DFT results

PBEsol gives TaPt2 (Cmcm) a cell volume per atom of 16 Å3/atom. In the lab, it shows a volume of 15.90 Å³/atom (diffraction).
r2SCAN+D3(BJ)-ATM predicts that K3Zn2F7 (I4/mmm) (remark: without LO-TO splitting) has a highest phonon wavenumber at q = 0 (without LO–TO splitting) of 444 cm^-1.
r2SCAN+D3(BJ) predicts that RbKLi2Se2 (P4mm) has a formation energy from the elements of -1.4 eV atom⁻¹.
LDA predicts that Sn4PbGeSi2 (I-4) has a polycrystalline longitudinal sound velocity of 4.147 km s⁻¹, a transverse sound velocity v_t of the polycrystalline aggregate of 2.440 km s⁻¹ and a θ_D from elastic constants of 264.4 K.
PET-OMAD-S (machine-learned potential) gives Pt5Ga (Cmmm) a formation energy from the elements of -0.3 eV atom⁻¹.
PBEsol predicts that MgZn5S4Se2 (P3m1) (+2% biaxial strain in the (0001) plane) has a softest optical mode frequency at q = 0 (negative if unstable) of 35.00 cm^-1, an ε_∞ (isotropic average) of 6.112, a zero-frequency electronic refractive index (directional average) of 2.472 and a birefringence (n_e − n_o) of -0.035.
HSE06 predicts that Ga2AsSb (P-4m2) (+0.75% equibiaxial strain in (001)) has a computed VBM–CBM gap of 0.8 eV. When unstrained GaAs0.5Sb0.5 (alloy, F-43m) is measured, the band gap is 0.81 eV.
LDA predicts that YTiPt4Al2 (P-6m2) (keeping the YScPt4Al2 lattice) has a computed VBM–CBM gap of 0.0 eV.
PBEsol gives Y2PdRh (P4/mmm) (remark: doubtful) a ħω_p,ab of 5.337 eV.
PBEsol+DMFT gives BaCaV2Ni2Sb4 (C222) a largest persistent d-electron local moment in the paramagnet of 1.694 Bohr magnetons, a highest instantaneous on-site magnetic moment of the d electrons of 2.530 Bohr magnetons and a quasiparticle mass enhancement factor m*/m_b of 3.028.
optB86b-vdW gives MnIn (P6/mmm) (+1% uniaxial deformation along [11-20]) a DOS near E_F (about ±0.2 eV) of 1.236 states/eV per atom, a spin polarisation in the vicinity of the Fermi level of -55.21 % and a maximum spin magnetic moment on a single atom of 3.139 Bohr magnetons.
r2SCAN predicts that AuCu2AsTe4 (I-42m) has a crystal density of 6.805 g/cm³, a ⟨d_NN⟩ of 2.586 Å, a cell parameter a of 6.106 Å, a unit-cell parameter c of 11.90 Å and an average Au-site bond length (4 nearest neighbors) of 2.713 Å.
EAM (force field) predicts that TiAgAl6 (P4/mmm) has a cell volume per atom of 17 Å3/atom.
SevenNet-l3i5+D3(BJ) (machine-learned potential) predicts that BiTeF (P3m1) has a cell volume per atom of 25 Å3/atom.
PET-MAD-S 1.6 (machine-learned potential) predicts that cubic BaCl2 (Fm-3m) has a formation energy from the elements of -3.0 eV atom⁻¹. When BaCl2 (Pnma) is measured, the formation enthalpy is -860 kJ/mol (standard enthalpy, from Born-Haber cycle data).
HSE06 gives NbO (P4/nmm) a DOS near E_F (about ±0.2 eV) of 0.539 states/eV per atom and a Fermi-surface average of v_F of 4.192 10⁵ m/s.